DFT results

Task: estimate the PBE+U result for Rb₂Fe₂O₃F₂ [C2/m, monoclinic].
Answer: ΔE_f -2.18 eV atom⁻¹

Q: What does EAM (force field) give for ordered W₀.₂₅Mo₀.₇₅ [P2/m, monoclinic]?
A: The bulk modulus K is 289 GPa.

Q: What does revTPSS give for Sn7C3Ge4 [R3m]?
A: The average DOS within approximately ±0.4 eV of the Fermi level is 0.149 states/eV per atom.

Task: estimate the PBE+D3(BJ) result for MoReS₄ [P-6m2, hexagonal].
Answer: mass density 6.673 g cm⁻³, mean nearest-neighbour (NN) spacing 2.398 Å, lattice parameter along the a axis 3.143 Å, unit-cell edge length c 11.94 Å and average S-site bond length (3 nearest neighbors) 2.398 Å

Q: What does DFT-PBEsol give for BiTaO₄ [Pmn2₁, orthorhombic]?
A: The average volume per atom is 14.0 Å³ per atom.
As measured, BiTaO4 (Pnna) has a volume of 13.72 Å³/atom (diffraction).

Q: What does DFT-PBEsol give for NdOCl [P4/nmm] (on the lattice of NdOBr)?
A: The magnetic moment per atom is 1.00 μB per atom.

Task: estimate the DFT-PBEsol result for SrPbZr₂O₆ [I-42m, tetragonal].
Answer: lattice parameter along the a axis 5.753 Å, unit-cell edge length c 8.347 Å, mass density 6.892 g cm⁻³, mean nearest-neighbour (NN) spacing 2.191 Å, minimum first-shell distance around Sr 2.579 Å and longest Sr bond length in the first coordination shell 2.877 Å

Task: estimate the DFT-PBE result for La₂ScTiO₆ [P4/mmm, tetragonal] (at p = 8 GPa).
Answer: average volume per atom 12.4 Å³ per atom

Q: What does DFT-PBE give for TiSi₂O₆ [C222, orthorhombic] ([010] axis strained uniaxially by -0.8%)?
A: The longest Ti bond length in the first coordination shell is 1.813 Å and the average transverse strain is 0.257 %.

Q: What does DFT-PBEsol give for GeHf₅N₈ [Pm, monoclinic]?
A: The average Hf-site bond length (4 nearest neighbors) is 2.052 Å.

Task: estimate the PET-OMat-S (machine-learned potential) result for RhAl₃ [P-6m2, hexagonal].
Answer: average volume per atom 15.5 Å³ per atom

Q: What does DFT (r2SCAN) give for Zn2SnO4 [Pbam] (-0.5% biaxial strain in the (001) plane)?
A: The average volume per atom is 11.5 Å³ per atom.

Task: estimate the DFT-PBE result for BaSb2O6 [P-31m].
Answer: wavenumber of the lowest-lying optical phonon at the Brillouin zone centre (negative if imaginary) 85.63 1/cm

Q: What does DFT (r2SCAN) give for BaB2SnO6 [R-3]?
A: The ΔE_f is -2.63 eV atom⁻¹.

Task: estimate the DFT-PBE result for TiAl2 [Cmmm] (+1.5% uniaxial strain along [001]).
Answer: longest Ti bond length in the first coordination shell 2.996 Å and average transverse strain -0.372 %

Q: What does DFT-PBEsol give for Re₂O₄Cl₅ [P1, triclinic] (+0.75% (001) biaxial strain)?
A: The magnetic moment per atom is 0.09 μB per atom.

Q: What does DFT-PBEsol give for BeGeAs₂ [P3m1, trigonal]?
A: The ΔE_f is -0.09 eV atom⁻¹.

Task: estimate the DFT-PBEsol result for ZrTi₂PdSi₄ [Pm, monoclinic] (+0.5% (010) biaxial strain).
Answer: lattice parameter along the a axis 5.086 Å, b-axis lattice constant 3.694 Å, unit-cell edge length c 6.526 Å, mass density 5.498 g cm⁻³, mean nearest-neighbour (NN) spacing 2.494 Å and minimum first-shell distance around Pd 2.453 Å

Task: estimate the LAK result for PdPt₂NiSi₄ [Pm, monoclinic] (at p = 8 GPa).
Answer: calculated band gap 0.00 eV

Q: What does DFT (LDA) give for LiAgIn₂Te₄ [I-4, tetragonal]?
A: The average volume per atom is 31.2 Å³ per atom.

Q: What does GFN1-xTB (tight binding) give for PbSi3C2Ge2 [Cmm2] (-3% uniaxial strain along [001])?
A: The average volume per atom is 17.1 Å³ per atom.

Task: estimate the PBE+D3(BJ) result for ordered W₀.₇₅Mo₀.₂₅S₂ [P-6m2, hexagonal].
Answer: calculated band gap 0.83 eV
Measurements on W0.75Mo0.25S2 (alloy, P63/mmc) find a band gap of 2.27 eV (1 layer, 300 K, scanning tunnelling spectroscopy).

Task: estimate the PBE+SOC result for NaCl-type LaAs (+4.5% (001) biaxial strain) (remark: doubtful).
Answer: average DOS within approximately ±0.2 eV of the Fermi level 0.078 states/eV per atom

Task: estimate the DFT (LDA) result for MnP-type FeP [Pnma, orthorhombic] (+2% (001) biaxial strain) (remark: not the ground state).
Answer: calculated band gap 0.00 eV

Task: estimate the DFT-PBE result for AgMo₃ [Pm-3m, cubic].
Answer: Debye temperature from elastic constants 381.4 K

Q: What does PET-OMat-S (machine-learned potential) give for a freestanding sheet of ordered Sb₂Se₁.₅Te₁.₅ (uniaxial Δa/a_0 = +0.75%, with a the shortest lattice vector)?
A: The strain-induced change in total energy is 0.321 meV per atom and the uniaxial stress as force per unit width (positive for tension) is 0.406 N/m.

Q: What does DFT-PBEsol give for a freestanding sheet of VSnSe₄ (+1% in-plane uniaxial strain perpendicular to the shortest lattice vector) (remark: doubtful)?
A: The electron spin polarization in an energy window around E_F is 47.94 % and the maximum spin magnetic moment on a single atom is 0.816 Bohr magnetons.

Q: What does SCAN give for InLiO [P4/mmm, tetragonal]?
A: The average DOS within approximately ±0.4 eV of the Fermi level is 0.142 states/eV per atom.

Task: estimate the PW91 result for InGaNSb [R3m, rhombohedral].
Answer: average DOS within approximately ±0.2 eV of the Fermi level 0.205 states/eV per atom

Task: estimate the WC result for VCo2Al [Fm-3m].
Answer: magnetic moment per atom 0.49 μB per atom
In the lab, it shows a saturation moment per atom of 0.487 μB (Heusler).

Q: What does PET-OMAD-S (machine-learned potential) give for Li2CO3 [C2/m]?
A: The average volume per atom is 9.0 Å³ per atom.
Measurements on Li2CO3 (C2/c) find a volume of 9.73 Å³/atom (diffraction).

Q: What does DFT-PBE give for W₂MoReS₈ [P-6m2, hexagonal]?
A: The average DOS within approximately ±0.4 eV of the Fermi level is 0.253 states/eV per atom.